DFT (LDA) gives Al21Si2P10As9 (space group P3, trigonal) (distant dopant pair) a calculated largest gap near EF of 1.262 eV and a calculated HOMO-LUMO energy gap ΔEHL of 0.000 eV.
optB88-vdW gives H(i)[0] in Sc7GaN8 (space group C2/m, monoclinic) (simulation box of 32 atoms) a calculated largest gap near EF of 0.293 eV and a calculated HOMO-LUMO energy gap ΔEHL of 0.000 eV.
LDA+U gives Va(F)[0] (site 5 of 6) in a sheet of MnAs2F12 (simulation box of 45 atoms) a calculated largest gap near EF of 2.026 eV and a calculated HOMO-LUMO energy gap ΔEHL of 0.128 eV.
DFT (LDA) predicts that a neutral O vacancy (site 1 of 5) in SiO2 (space group Cmc21) (24-atom cell) has a calculated largest gap near EF of 5.203 eV and a calculated HOMO-LUMO energy gap ΔEHL of 5.203 eV. Measurements on undoped SiO2 (α-quartz, P3121) find a band gap of 8.9 eV.
DFT (PBEsol) predicts that AgHgSBr (space group Pmma) has a calculated largest gap near EF of 1.280 eV and a calculated HOMO-LUMO energy gap ΔEHL of 1.280 eV.
hybrid DFT (HSE06) predicts that Sn(As) (site 3 of 4) in Ga4Al3As4Sb3 (space group P1, triclinic) (substitution level 1/8) has a calculated largest gap near EF of 0.817 eV and a calculated HOMO-LUMO energy gap ΔEHL of 0.000 eV.
r²SCANh predicts that a neutral Se vacancy (site 1 of 2) in SnSSe (space group R3m) (24-atom cell) has a calculated largest gap near EF of 1.062 eV and a calculated HOMO-LUMO energy gap ΔEHL of 1.062 eV. In experiments on SnSSe (alloy, P-3m1), the band gap is 1.59 eV (nanostructure, diffuse reflectance).
HSEsol gives Au(Cd) (site 1 of 4) in Mg3Cd4S6Se (space group Cm, monoclinic) (substitution level 1/8) a calculated largest gap near EF of 1.510 eV, a calculated HOMO-LUMO energy gap ΔEHL of 0.551 eV, a total spin magnetic moment of the cell of 1 μB and a largest atomic spin magnetic moment of 0.289 μB.
RS-DDH predicts that a neutral O interstitial in SrAl2S4 (space group Cccm) (28-atom cell) has a calculated largest gap near EF of 4.987 eV and a calculated HOMO-LUMO energy gap ΔEHL of 4.987 eV.
hybrid DFT (HSE06) predicts that Ga2AlAs3 (space group P31m, trigonal) has a calculated largest gap near EF of 1.481 eV and a calculated HOMO-LUMO energy gap ΔEHL of 1.481 eV.
rev-vdW-DF2 gives Sb(Mg) (site 2 of 3) in Mg3CdZn4S8 (space group Cm, monoclinic) (substitution level 1/6) (remark: doubtful: the moment doesn't fit the electron count, so bands are partly filled on this k-mesh) a calculated largest gap near EF of 0.789 eV and a calculated HOMO-LUMO energy gap ΔEHL of 0.000 eV.
PBE0 predicts that N(O) (3-fold site) in CaH2PbO2Br2 (space group Cm, monoclinic) (substitution level 1/8) (remark: doubtful) has a calculated largest gap near EF of 2.837 eV.
hybrid DFT (HSE06) predicts that Rb(Ba) in Ba3W2O9 (space group R-3c, rhombohedral) (substitution level 1/6) has a calculated largest gap near EF of 3.128 eV, a calculated HOMO-LUMO energy gap ΔEHL of 2.111 eV, a total spin magnetic moment of the cell of 1 μB and a largest atomic spin magnetic moment of 0.784 μB.
r²SCAN50 predicts that Va(Pd)[0] (6-fold site) in Pd3ZnO6 (space group Cmmm, orthorhombic) (simulation box of 40 atoms) (remark: doubtful) has a calculated largest gap near EF of 3.841 eV.
rVV10 gives Hg substituting for Cd (site 2 of 2) in Cd3ZnS4 (space group P-4m2) (1 in 12) a calculated largest gap near EF of 0.873 eV and a calculated HOMO-LUMO energy gap ΔEHL of 0.873 eV.
hybrid DFT (HSE06) predicts that Al2PAs (space group P3m1) has a calculated largest gap near EF of 2.361 eV and a calculated HOMO-LUMO energy gap ΔEHL of 2.361 eV.
GW (G₀W₀@r²SCAN) gives Mo(Ta) in B-ditantalum pentoxide (x_Mo = 12.5%) a calculated largest gap near EF of 1.934 eV and a calculated HOMO-LUMO energy gap ΔEHL of 1.916 eV. Measurements on undoped Ta2O5 (phase not stated) find a band gap of 4.0 eV (approximate).
PBEsol+D3(BJ) predicts that scheelite-type lanthanum orthoarsenate has a calculated largest gap near EF of 4.261 eV and a calculated HOMO-LUMO energy gap ΔEHL of 4.261 eV.
hybrid DFT (HSE06) predicts that Va(Mn)[0] in RbMnCl2Br (space group I4/mcm, tetragonal) (simulation box of 40 atoms) has a calculated largest gap near EF of 2.252 eV, a calculated HOMO-LUMO energy gap ΔEHL of 0.989 eV, a total spin magnetic moment of the cell of 3 μB and a largest atomic spin magnetic moment of 4.596 μB.
hybrid DFT (HSE06) gives Ga7AlP3As5 (space group Cm, monoclinic) a calculated largest gap near EF of 1.847 eV and a calculated HOMO-LUMO energy gap ΔEHL of 1.847 eV.
hybrid DFT (HSE06) gives a neutral Al interstitial in InGa5AlSb7 (space group Cm) (28-atom cell) a calculated largest gap near EF of 0.527 eV and a calculated HOMO-LUMO energy gap ΔEHL of 0.000 eV.
hybrid DFT (HSE06) gives Zr(La)[0] (14-fold site) in La2Zr2GeO9 (space group C2/m, monoclinic) (simulation box of 28 atoms) a calculated largest gap near EF of 4.576 eV and a calculated HOMO-LUMO energy gap ΔEHL of 0.000 eV.
RS-DDH predicts that NaScAs2O7 (space group C2, monoclinic) has a calculated largest gap near EF of 7.354 eV and a calculated HOMO-LUMO energy gap ΔEHL of 7.354 eV.
DFT (LDA) predicts that Si(Mo) in barium molybdate(VI) (space group C2/c, monoclinic) (substitution level 1/4) has a calculated largest gap near EF of 3.276 eV and a calculated HOMO-LUMO energy gap ΔEHL of 0.070 eV. In the lab, undoped BaMoO4 (scheelite, I41/a) shows an optical gap of 4.47 eV (powder, ball-milled 30 min at 850 rpm, crystallite size 27 nm, UV-Vis absorption).
hybrid DFT (HSE06) gives Sb(Si) in SrAg2SiTe4 (space group I222, orthorhombic) (substitution level 1/4) a calculated largest gap near EF of 0.562 eV and a calculated HOMO-LUMO energy gap ΔEHL of 0.000 eV.
PBEsol+D3 predicts that 8H-carborundum has a calculated largest gap near EF of 1.702 eV and a calculated HOMO-LUMO energy gap ΔEHL of 1.702 eV. As measured, SiC (P63mc) has a band gap of 2.86 eV (8H, indirect, exciton gap).
rMGGAC predicts that a freestanding sheet of Bi2Se2Te has a calculated largest gap near EF of 1.579 eV and a calculated HOMO-LUMO energy gap ΔEHL of 1.579 eV.
N12 predicts that HfTiS4 (space group P21/m, monoclinic) has a calculated largest gap near EF of 0.375 eV and a calculated HOMO-LUMO energy gap ΔEHL of 0.375 eV.
HSE06+D3(BJ) gives P(Se) in AlSeI (space group C2/m, monoclinic) (substitution level 1/12) a calculated largest gap near EF of 2.698 eV and a calculated HOMO-LUMO energy gap ΔEHL of 0.000 eV.
hybrid DFT (HSE06) predicts that BaHfN2 (space group P4/nmm, tetragonal) has a calculated largest gap near EF of 2.340 eV and a calculated HOMO-LUMO energy gap ΔEHL of 2.340 eV. When it is measured, the band gap is 2.17 eV (polycrystal, optical absorption edge).
HSEsol predicts that LiMgBN2 (space group I-4m2, tetragonal) has a calculated largest gap near EF of 3.699 eV and a calculated HOMO-LUMO energy gap ΔEHL of 3.699 eV.
hybrid DFT (HSE06) predicts that SnGe3Si2N8 (space group R-3m) has a calculated largest gap near EF of 2.609 eV and a calculated HOMO-LUMO energy gap ΔEHL of 2.609 eV.